First-principles data

1. cubic zinc oxide (ZnO) (F-43m): revPBE volume 12.5 Å³/atom; vs expt.: ZnO (P63mc): volume = 11.90 Å³/atom (293 K, diffraction)
2. tetragonal CoAgAl2 (P4/mmm): PET-OMat-S (machine-learned potential) bulk modulus 105 GPa
3. orthorhombic ordered Si1.5Ge0.5C (Imm2): PET-OMat-S (machine-learned potential) energy of formation 0.10 eV/atom
4. cubic ordered MgTe0.75Se0.25 (P-43m): DFT (PBEsol) calculated smallest direct gap 2.046 eV
5. trigonal WMoSTe3 (P3m1), -2.4% biaxial strain in the (0001) plane: rev-vdW-DF2 (remark: doubtful) hole mass (harmonic mean over directions) 0.601 m_e
6. karrooite (magnesium dititanate): PET-MAD-S 1.6 (machine-learned potential) volume 11.4 Å³/atom; vs expt.: volume = 11.37 Å³/atom (diffraction)
7. ReNbS2Te2, two-dimensional (2D) nanosheet: DFT (PBE) (remark: doubtful) ionization energy 4.29 eV
8. PbSrNb2O6 (P4/mmm): DFT (r2SCAN) volume 13.3 Å³/atom
9. calcite-type nickel carbonate, -0.5% biaxial strain in the (0001) plane: DFT (r2SCAN) lattice constant a 4.574 Å, lattice constant c 14.69 Å, density 4.443 g/cm³, mean distance to the nearest neighbour 1.443 Å, shortest distance from C to its first shell of neighbours 1.289 Å, longest distance from C to its first shell of neighbours 1.289 Å; vs expt.: unstrained NiCO3 (R-3c): a = 4.612, c = 14.735 Å (diffraction); unstrained NiCO3 (rhombohedral, R-3c): density = 4.389 g/cm³
10. CdMgTe2 (P3m1): PET-OMat-S (machine-learned potential) volume 35.4 Å³/atom
11. hexagonal ScTi6Nb (P-6m2): r²SCAN+rVV10 density of states within about 0.2 eV of the Fermi level 0.959 states/eV per atom
12. Mn2CoNi5 (Pmmm): revPBE density of states within about 0.2 eV of the Fermi level 1.097 states/eV per atom, spin polarisation near the Fermi level 16.00 %, largest spin moment on one atom 2.863 μB
13. trigonal Ta2WCo9 (P-3m1): DFT-LDA density of states within about 0.4 eV of the Fermi level 1.012 states/eV per atom
14. cubic Pt3Sn7 (Im-3m): DFT (r2SCAN) energy of formation -0.25 eV/atom
15. HfTiSe2Te2, two-dimensional (2D) nanosheet, -2% biaxial strain in its plane: DFT (PBE) calculated band gap 0.00 eV
16. cubic MgIr2O4 (Fd-3m), +2% biaxial strain in the (001) plane: mBJ (remark: doubtful) hole mass (harmonic mean over directions) 5.284 m_e